DFT results

tetragonal YZrBi in I4/mmm, Sn on the Bi site, site fraction 1/10
functional: r2SCAN+rVV10
N(E) within ~0.4 eV of EF: 0.925 states/eV per atom

trigonal Cr₂Nb₂C₃Si in P3m1, Mn on the Cr site (site 2 of 4), 25% Mn doping
functional: BEEF-vdW
N(E) within ~0.4 eV of EF: 0.583 states/eV per atom
spin polarisation near the Fermi level: 22.96 %
net spin magnetization integrated over the cell: 8.004 Bohr magnetons
highest spin magnetic moment among all atomic sites: 2.526 Bohr magnetons

cubic Nb₂F₅ in Im3̄m
functional: MS-PBEl
remark: doubtful: the average over energy may be far from the value at the Fermi level itself, and can even change the other way
N(E) within ~0.4 eV of EF: 0.134 states/eV per atom

tetragonal SrCr₂As₂ in I4/mmm
functional: r²SCAN
remark: not the ground state
N(E) within ~0.4 eV of EF: 0.569 states/eV per atom
spin polarisation near the Fermi level: -12.04 %
highest spin magnetic moment among all atomic sites: 2.863 Bohr magnetons
observed: ordered moment 1.9 μB (for Cr, give or take 0.1, at 12 K, by neutron diffraction, on a polycrystal)

BaSrMgIn in F-43m
functional: PBEsol
N(E) within ~0.4 eV of EF: 0.778 states/eV per atom

tetragonal FeIn₂O₄ in I4₁/amd, neutral Fe monovacancy, periodic cell with 28 atoms
functional: r²SCAN
remark: doubtful
N(E) within ~0.4 eV of EF: 0.129 states/eV per atom

cubic W in Im3̄m, substitutional Y, site fraction 1/32
functional: r2SCAN+SOC
N(E) within ~0.4 eV of EF: 0.382 states/eV per atom

orthorhombic SrNiZnGe₂ in F222
functional: PBEsol
N(E) within ~0.4 eV of EF: 0.451 states/eV per atom
isotropic shear modulus μ (Hill approximation): 41.27 GPa
polycrystalline Young's modulus (Hill): 105.8 GPa
Poisson's ratio (Hill): 0.282
longitudinal wave velocity of the polycrystalline aggregate: 4.555 km/s
transverse acoustic velocity vT in polycrystalline form: 2.510 km/s

HfAuCu4 in F-43m
functional: HSE06
N(E) within ~0.4 eV of EF: 0.342 states/eV per atom

A15 Nb₃Au
functional: r2SCAN+SOC
N(E) within ~0.4 eV of EF: 1.140 states/eV per atom

orthorhombic Cu₂O₃ in Cmmm, neutral Cu monovacancy (site 2 of 3), periodic cell with 30 atoms
functional: PBEsol
N(E) within ~0.4 eV of EF: 0.642 states/eV per atom
spin polarisation near the Fermi level: -4.98 %
net spin magnetization integrated over the cell: 3.647 Bohr magnetons
highest spin magnetic moment among all atomic sites: 0.327 Bohr magnetons

cubic V₂MoCr in Fm3̄m, Hf on the Mo site, site fraction 1/8
functional: HSE06
N(E) within ~0.4 eV of EF: 0.799 states/eV per atom